DFT results

- tetragonal YCuIn5 (P4/mmm): LDA DOS near EF (about ±0.2 eV) 0.394 states/eV per atom
- NaClF2 (P63/mmc): LDA mean atomic volume 15 Å³/atom
- ε1-Cu3Ge (Pmmn), +1% biaxial strain in the (010) plane: r²SCAN a 4.220 angstrom, length of lattice vector b 5.179 angstrom, cell parameter along the c axis 4.567 angstrom, D_calc 8.760 g/cm3, mean NN distance 2.581 angstrom, minimum first-shell distance around Ge 2.581 angstrom [observed: Cu3Ge (Pmmn): a = 4.2 Å (on the paper's own axes)]
- cubic NaCaCdSb (F-43m): PBEsol (remark: doubtful: the gap is so narrow that the bands may be inverted) CBM effective mass 0.20 m₀
- orthorhombic CaGaAlS4 (Cmcm): r²SCAN (remark: doubtful) hole effective mass mh* harmonically averaged over directions 1.383 m₀
- tetragonal tetrapalladium sulfide (P-421c), under uniaxial strain of +1.2% in the [100] direction: mBEEF DOS near EF (about ±0.2 eV) 0.514 states/eV per atom
- rhombohedral gallium(III) telluride (R-3m), in the In2Te3 lattice: rVV10 (remark: without LO-TO splitting) ω_max(Γ) 139 cm⁻¹
- CGe2Si5 (P3m1): WC DOS near EF (about ±0.2 eV) 0.088 states/eV per atom
- TaTi2SiC4 (P3m1), -1.6% uniaxial strain along [0001]: r²SCAN average transverse strain 0.502 %
- trigonal HfSi2C3 (P3m1): rev-vdW-DF2 formation enthalpy -0.1 eV atom⁻¹
- tetragonal magnesium selenide (P42/mnm): mBEEF mean atomic volume 27 Å³/atom
- BaCaPt2O6 (Amm2): PBEsol formation enthalpy -1.6 eV atom⁻¹
- monoclinic Ba4TeSI2 (P2/m): optB88-vdW formation enthalpy -1.9 eV atom⁻¹
- antiperovskite Co3CuN: HSE12 theoretical E_gap 0.0 eV
- orthorhombic Ta5W (Cmmm): r2SCAN+SOC DOS near EF (about ±0.2 eV) 1.088 states/eV per atom
- Ba3Mg2ZnCu6 (C2/m): TM DOS near EF (about ±0.4 eV) 0.542 states/eV per atom